niobium iron antimonide half-Heusler by WC → mean atomic volume 17.0 Å³/atom
La2FeAlO6 (P4/mmm), at 5 GPa by DFT-PBE → mean atomic volume 11.0 Å³/atom
CuPt-ordered InP0.5As0.5 (R3m), +0.5% uniaxial strain along [0001] by DFT-PBEsol → mean atomic volume 26.9 Å³/atom
WMo3S7Se (P3m1), +2% biaxial strain in the (0001) plane by PBE+D3(BJ) → mean atomic volume 18.2 Å³/atom
yttrium nickel silicide (Y3Ni6Si2) (Im-3m), +1.2% uniaxial strain along [111] by SevenNet-0 (machine-learned potential) → mean atomic volume 15.5 Å³/atom
rock-salt yttrium bismuthide (Fm-3m) by r²SCAN+SOC → mean atomic volume 31.5 Å³/atom
strontium calcium hafnium oxide (SrCaHf2O6) (P4/mmm) by SevenNet-0 (machine-learned potential) → mean atomic volume 14.0 Å³/atom
Ga3AlPAs3 (R3m), -1% biaxial strain in the (0001) plane by PET-MAD-S 1.6+D3(BJ) (machine-learned potential) → mean atomic volume 21.5 Å³/atom
ScHO2 (R-3m) by rev-vdW-DF2 → mean atomic volume 10.1 Å³/atom
intermetallic CoNiCu (C2), -1.5% biaxial strain in the (010) plane by EAM (force field) → mean atomic volume 11.1 Å³/atom
lead scandium tantalum sulfide (Pb2ScTaS6) (C2/m), +0.5% uniaxial strain along [100] by DFT-PBE → mean atomic volume 23.2 Å³/atom
Tl3AsS3 (R3m), at 0.5 GPa by DFT-PBE → mean atomic volume 28.2 Å³/atom [experimental value: Tl3AsS3 (R3m) at ambient pressure: volume 26.41 Å³/atom (diffraction)]
ScInN2 (P4/mmm) by MS2 → mean atomic volume 12.1 Å³/atom
intermetallic Pd3Hg (Pm-3m) by DFT-PBEsol → mean atomic volume 15.7 Å³/atom
ordered Sn0.5Ge0.5 (F-43m) by DFT-PBEsol → mean atomic volume 28.6 Å³/atom
intermetallic AlCu (P-6m2), +2% uniaxial strain along [1-100] by DFT (r2SCAN) → mean atomic volume 13.4 Å³/atom [experimental value: unstrained AlCu (C2/m): volume 14.03 Å³/atom (diffraction)]
ordered CsCl0.5Br0.5 (P4/mmm), -3% biaxial strain in the (001) plane by DFT-PBEsol → mean atomic volume 34.4 Å³/atom
SnSi5C2Ge4 (Cm), +1.6% uniaxial strain along [100] by DFT-PBE → mean atomic volume 18.8 Å³/atom
MnPdPt3Ni3 (P4mm) by SevenNet-l3i5 (machine-learned potential) → mean atomic volume 13.9 Å³/atom
CePbAl2O6 (R32), -2.4% biaxial strain in the (0001) plane by DFT-PBE → mean atomic volume 10.7 Å³/atom
intermetallic V6CoNi (Pm-3), +3% uniaxial strain along [001] by DFT (r2SCAN) → mean atomic volume 12.6 Å³/atom
chalcopyrite silver aluminium selenide, +1.5% biaxial strain in the (110) plane by DFT-PBE → mean atomic volume 25.7 Å³/atom [experimental value: unstrained AgAlSe2 (I-42d): volume 23.83 Å³/atom (diffraction)]
indium gallium aluminum oxide (In2GaAlO6) (R3) by DFT-PBE → mean atomic volume 11.0 Å³/atom
aluminum nitride (P-6m2) by rVV10 → mean atomic volume 12.9 Å³/atom [experimental value: AlN (P63mc): volume 10.43 Å³/atom (diffraction)]
fluorite-type PtGa2 by DFT-PBE → mean atomic volume 18.1 Å³/atom [experimental value: volume 17.21 Å³/atom (diffraction)]
ordered Ga0.75In0.25N (Cmmm) by PET-OMat-S+D3(BJ) (machine-learned potential) → mean atomic volume 10.4 Å³/atom
intermetallic Mg2PtPd (Fm-3m), -1% uniaxial strain along [111] by SevenNet-l3i5 (machine-learned potential) → mean atomic volume 16.0 Å³/atom
Al2Ga2SiO8 (C2/m) by DFT-PBE → mean atomic volume 10.2 Å³/atom
γ-magnesium orthogermanate, +2% biaxial strain in the (110) plane by rigid-ion Morse (force field) → mean atomic volume 10.6 Å³/atom [experimental value: unstrained Mg2GeO4 (Fd-3m): volume 10.01 Å³/atom (diffraction)]
HfWV2S8 (P2/m) by MACE-MPA-0 (machine-learned potential) → mean atomic volume 18.0 Å³/atom
GaAl3N4 (P-43m), -1.6% biaxial strain in the (001) plane by DFT-PBEsol → mean atomic volume 10.5 Å³/atom
K2Na3Ag3Se4 (Cm) by MACE-MPA-0 (machine-learned potential) → mean atomic volume 29.1 Å³/atom